Simulation summary

| compound | symmetry | system | observed | theory | remark | result |
|---|---|---|---|---|---|---|
| monoclinic Sr2CuGe2 | C2/m, monoclinic | - | - | DFT-r2SCAN | - | average interband ε₂ between 800 and 2500 nm 12 |
| tetragonal SrCuGa3 | I4mm, tetragonal | - | - | DFT-r2SCAN | - | interband part of Im ε(ω) at a photon energy of 0.5 eV 26; interband part of Im ε(ω) at a photon energy of 0.75 eV 22; interband part of Im ε(ω) at a photon energy of 1 eV 23; interband part of Im ε(ω) at a photon energy of 1.25 eV 22; interband part of Im ε(ω) at a photon energy of 1.5 eV 26; interband part of Im ε(ω) at a photon energy of 2 eV 15 |
| rhombohedral Ba2RuIrO6 | R-3m, rhombohedral | - | - | DFT-r2SCAN | - | formation energy per atom -1.94 eV atom⁻¹ |
| Sn5TeS4 | C2/m | - | - | r2SCAN+rVV10 | metallic, and in good metals electrons carry most of the heat | ratio of bulk to shear moduli (K/G) 1.75; longitudinal sound velocity v_L 3.99 km s⁻¹; shear sound velocity 2.27 km s⁻¹; average sound velocity 2.53 km s⁻¹; T_D 255 K; lower limit of lattice thermal conductivity 0.55 W m⁻¹ K⁻¹ |
| triclinic C8H12BrNO3 | P1, triclinic | - | - | r2SCAN+rVV10 | - | ratio of bulk to shear moduli (K/G) 1.85; longitudinal sound velocity v_L 3.36 km s⁻¹; shear sound velocity 1.89 km s⁻¹; average sound velocity 2.10 km s⁻¹; T_D 297 K; lower limit of lattice thermal conductivity 0.90 W m⁻¹ K⁻¹ |
| tetragonal In4VCl6 | P4/mnc, tetragonal | - | - | r2SCAN+U+rVV10 | - | Neel temperature 1.7 K; mean-field transition temperature T_MF 2.4 K; Weiss temperature -4.7 K; magnon bandwidth W 0.54 meV; spin-wave velocity v_sw (maximum) 0.36 km s⁻¹; magnon velocity (minimum) 0.27 km s⁻¹ |
| orthorhombic Mg5RhAu2 | Pbam, orthorhombic | - | - | DFT-r2SCAN | - | 400–700 nm absorption cross section per volume of a sphere in water in the small-particle limit 17 μm²/μm³; 700–1350 nm absorption cross section per volume of a sphere in water in the small-particle limit 3.1 μm²/μm³ |
| tetragonal NbMoIr2 | P4/mmm, tetragonal | recoil-free γ-ray resonance absorption by iridium-193 | - | DFT-r2SCAN | - | δ_IS (Ir, rel. to Ir metal) 1.05 mm/s |
| 4H-Cu | P63/mmc | - | Cu (Fm-3m): volume 11.60 Å³/atom (diffraction) | DFT-r2SCAN | - | volume 11.4 Å^3/atom |
| rhombohedral LaAlO3 | - | - | - | DFT-r2SCAN | - | average Bader volume of La 16.5 Å³; average Bader volume of Al 3.1 Å³; average Bader volume of O 11.6 Å³ |
| rhombohedral Hf3Zr3NbN8 | R-3m, rhombohedral | - | - | DFT-r2SCAN | - | modulus of the zirconium nuclear quadrupole coupling e²Qq/h 4.24 MHz; maximum zirconium nuclear quadrupole resonance (NQR) frequency 1.27 MHz; V_zz at the Nb nucleus 0.72 ×10²¹ V/m²; asymmetry parameter η of the Nb EFG tensor 0.00; modulus of the niobium nuclear quadrupole coupling e²Qq/h 5.60 MHz; maximum niobium nuclear quadrupole resonance (NQR) frequency 0.933 MHz |
| ScHf3Ir12 | P4/mmm | - | - | DFT-r2SCAN | - | width of the energy range where the principal components of Re ε differ in sign 0.00 eV; average interband ε₂ between 800 and 2500 nm 40 |